TiRh$_{2}$Al intermetallic (P4/mmm, tetragonal) by PBEsol+DMFT -> largest paramagnetic-state d-shell local moment at long times 0.126 μ_B, largest equal-time local magnetic moment of any d shell 1.534 μ_B, quasiparticle mass enhancement factor m*/m$_{b}$ 1.149
WNi intermetallic (P4/mmm, tetragonal) by DFT-LDA -> DOS within ~0.2 eV of E$_{F}$ 0.861 states/eV per atom, average band velocity magnitude at E$_{F}$ 4.278 10⁵ m/s
cesium copper fluoride (CsCuF$_{5}$) (Immm, orthorhombic) by GGA-PBEsol -> mean atomic volume 16 Å³ per atom
calcium nickel copper silicide (CaNiCuSi$_{2}$) (I$\bar{4}$m2, tetragonal) by MACE-MPA-0 (machine-learned potential) -> frequency of the lowest Γ-point optical mode (negative values denote imaginary frequencies) 107.7 1/cm
Pd (Fm$\bar{3}$m, cubic), +1.6% (110) biaxial strain, out-of-plane dimension fixed by LAK -> DOS within ~0.2 eV of E$_{F}$ 2.420 states/eV per atom, average band velocity magnitude at E$_{F}$ 2.495 10⁵ m/s, ħω_p (directional average) 6.321 eV, ⟨ρλ⟩ (orientational average) 5.461 10⁻¹⁶ Ω m², E$_{strain}$ 7.204 meV per atom, half-trace of the in-plane stress tensor (compression negative) 4.113 GPa; vs experiment: unstrained Pd (Fm-3m): plasma energy = 6.5 eV (crystalline, Drude range up to 0.16 eV, damping 0.16 eV, optical)
C3 Si5 (I$\bar{4}$2m, tetragonal), uniaxially strained by -1.5% along [001] by GGA-PBEsol -> mean atomic volume 12 Å³ per atom
tantalum vanadium carbide (Ta$_{2}$VC$_{3}$) (P4/nmm, tetragonal) by r²SCAN -> DOS within ~0.4 eV of E$_{F}$ 0.407 states/eV per atom
Y$_{4}$AgZn intermetallic (P4/mmm, tetragonal) by HSE -> calculated electronic band gap 0.0 eV
BiNbO4 (Cmc21), +0.75% uniaxial strain along [010] by r²SCAN -> lattice parameter along the a axis 3.911 Å, lattice parameter b 15.21 Å, c-axis length 5.642 Å, ρ 7.239 g cm⁻³, average nearest-neighbor distance ⟨d$_{NN}$⟩ 2.016 Å, smallest first-neighbour distance of bismuth 2.262 Å; vs experiment: unstrained BiNbO4 (phase not stated): density = 7.297 g/cm³ (from XRD lattice parameters)
hafnium vanadium platinum sulfide (HfV$_{2}$PtS$_{8}$) (C2/m, monoclinic), lattice fixed to that of HfSn$_{2}$PtS$_{8}$ by PBEsol+DMFT -> largest paramagnetic-state d-shell local moment at long times 1.033 μ_B, largest equal-time local magnetic moment of any d shell 1.916 μ_B, quasiparticle mass enhancement factor m*/m$_{b}$ 2.043
CaTl2SiSe4 (I-42m) by GGA-PBEsol (remark: doubtful) -> static dielectric constant κ 24
indium tin antimonide (InSnSb) (P6$_{3}$mc, hexagonal), uniaxially strained by +1.2% along [0001] by PET-OMAD-S (machine-learned potential) (remark: without LO-TO splitting) -> top zone-centre optical mode 130 1/cm
hexagonal ZnTe (P6$_{3}$mc, hexagonal), uniaxially strained by +1.5% along [0001] by DFT-LDA -> calculated lowest direct bandgap 1.265 eV; vs experiment: ZnTe (P63mc): band gap = 2.3 eV (nanostructure, micro-photoluminescence of single nanowires at room temperature)
Bi1 O1 Sb1 Sr4 (I4mm, tetragonal) by MACE-MPA-0+D3(BJ) (machine-learned potential) -> compression modulus 43 GPa
K1 Sc1 Se1 Te1 (P1, triclinic) by r2SCAN+D3(BJ)-ATM (remark: doubtful: it includes the strain energy of another functional's geometry) -> ΔH$_{mix}$ relative to KScSe$_{2}$ (R$\bar{3}$m) and KScTe$_{2}$ (R$\bar{3}$m) 19.01 meV per atom
Ir$_{2}$RhCo$_{2}$ intermetallic (Cmcm, orthorhombic) by PET-OMat-S (machine-learned potential) -> formation energy from the elements 0.0 eV atom⁻¹